Simulation summary

## La₃CAs in Pm-3m, #221, constrained to the La₃CSb lattice
LDA results
computed band-gap energy: 0.00 eV

## Ni₂AuGa in Fm-3m, #225
GGA-PBEsol results
remark: without LO-TO splitting
top zone-centre optical mode: 216 cm^-1

## D03 Cu₃Al
GGA-PBEsol results
K0: 154 GPa

## CsKNa2Te2 in P-3m1
r²SCAN-L results
computed lowest direct band-gap energy E_dir: 2.404 eV

## CaY2SnO6 in R3, +3% biaxial strain in the (10-10) plane
G0W0+BSE results
index of refraction at 589 nm (excitons included): 2.053

## MoGeO₂ in C2/m, #12, -3% isotropic strain within the (010) plane
HSE results
density of electronic states g(E) within roughly 0.2 eV on either side of the Fermi level: 0.273 states/eV per atom
mean Fermi velocity ⟨vF⟩: 6.916 10⁵ m/s
strain-induced change in total energy: 21.12 meV atom⁻¹
average in-plane normal stress (+ tensile, − compressive): -9.821 GPa

## MnV₂S₆ in C2/m, #12
LDA results
net spin moment: 0.10 Bohr magnetons per atom

## MoS₃ in P6₃, #173
LDA results
atomic volume: 19.5 Å3/atom

## BaAl2Se2Te2 in Cccm, -1% uniaxial strain along [100]
GGA-PBEsol results
remark: without LO-TO splitting
top zone-centre optical mode: 396 cm^-1

## La₂O₃ in R-3, #148
r²SCAN results
atomic volume: 18.8 Å3/atom
lab value: La2O3 (Ia-3): volume = 18.62 Å³/atom (diffraction)

## Ba₂ScAgO₄ in P4/mmm, #123
GGA-PBEsol results
min. optical phonon freq. at Γ (imag. as negative): 78.68 cm^-1
average high-frequency dielectric constant: 4.915
mean long-wavelength refractive index: 2.217
birefringence (ne − no): 0.091

## V3Rh2Pt in P4/mmm
HSE results
density of electronic states g(E) within roughly 0.2 eV on either side of the Fermi level: 0.707 states/eV per atom
Voigt–Reuss–Hill shear modulus: 103.8 GPa
VRH-averaged elastic modulus E: 276.0 GPa
C11: 502.8 GPa
C12: 130.0 GPa
C13: 179.6 GPa

## CoTeI in Pmmn, #59, under 1 GPa pressure
r²SCAN+rVV10 results
atomic volume: 25.3 Å3/atom

## ordered Hg₀.₅Cd₀.₅C₂N₂S₂ in I-4, #82, uniaxial strain ∥ [100]: -1.5%
LDA results
computed band-gap energy: 2.50 eV
lab value: unstrained Hg0.5Cd0.5C2N2S2 (I-4): band gap = 3.27 eV

## ordered HgSe₀.₅Te₀.₅ in I-42d, #122
PET-OMat-S (machine-learned potential) results
atomic volume: 33.8 Å3/atom

## TiTaHfRu3 in P3m1
optB86b-vdW results
formation energy per atom: -0.61 eV atom⁻¹

## Ba₂Mg₃Ga in R-3m, #166
LDA results
density of electronic states g(E) within roughly 0.2 eV on either side of the Fermi level: 0.803 states/eV per atom

## Sc₂Mg in Cmcm, #63
LDA results
density of electronic states g(E) within roughly 0.2 eV on either side of the Fermi level: 1.430 states/eV per atom

## ZrPtCoAl in F-43m, #216
GGA-PBEsol results
remark: not the ground state
formation energy per atom: -0.73 eV atom⁻¹

## ThSi2-type YSi₂ in I4₁/amd, #141
HSE results
remark: without LO-TO splitting
top zone-centre optical mode: 449 cm^-1

## rutile GeO₂, [001], [110] shear strain component = +6.75%
AM05 results
strain-induced change in total energy: 18.82 meV atom⁻¹
shear stress σs: 9.415 GPa

## ordered Ta₀.₂₅Nb₀.₇₅Mo in Pmmm, #47, uniaxial strain ∥ [010]: +0.8%
GGA-PBEsol results
density of electronic states g(E) within roughly 0.2 eV on either side of the Fermi level: 0.599 states/eV per atom
strain-induced change in total energy: 0.887 meV atom⁻¹
applied uniaxial stress (σ > 0 for tension): 1.889 GPa

## Sr2MgAg in P4mm
PET-OMAD-S (machine-learned potential) results
formation energy per atom: -0.09 eV atom⁻¹

## ZrPdSn in P6₃/mmc, #194
MS1 results
atomic volume: 19.0 Å3/atom
lab value: ZrPdSn (F-43m): volume = 21.05 Å³/atom (diffraction)

## Nd2AuZnSi2 in P-6m2
GGA-PBEsol results
atomic volume: 21.1 Å3/atom

## Ti₂TaAl₅ in Pmm2, #25
HSE results
density of electronic states g(E) within roughly 0.2 eV on either side of the Fermi level: 0.313 states/eV per atom
Voigt–Reuss–Hill shear modulus: 88.39 GPa
VRH-averaged elastic modulus E: 215.8 GPa
νH: 0.221
longitudinal sound velocity vl (polycrystalline): 6.774 km/s
aggregate shear-wave velocity VS: 4.055 km/s

## Ta₃TiW₂C₃ in P3m1, #156
optB86b-vdW results
formation energy per atom: -0.47 eV atom⁻¹

## GaAs in P42/mnm, +3.6% biaxial strain in the (001) plane, other dimensions held
GFN1-xTB (tight binding) results
min. optical phonon freq. at Γ (imag. as negative): 34.72 cm^-1

## TiSiC₂ in P-4m2, #115, +2.4% strain along [100], no Poisson relaxation
N12-SX results
computed lowest direct band-gap energy E_dir: 1.825 eV

## ordered In₀.₄Al₀.₆P₀.₈Sb₀.₂ in R3m, #160, +1% isotropic strain within the (11-20) plane
GGA-PBEsol results
strain-induced change in total energy: 2.077 meV atom⁻¹
average in-plane normal stress (+ tensile, − compressive): 1.377 GPa

## ordered In₀.₅GaAl₀.₅NAs in Pm, #6, under 6 GPa pressure
r²SCAN results
atomic volume: 16.4 Å3/atom

## Sc4GaN5 in Immm
OFR2 results
atomic volume: 11.0 Å3/atom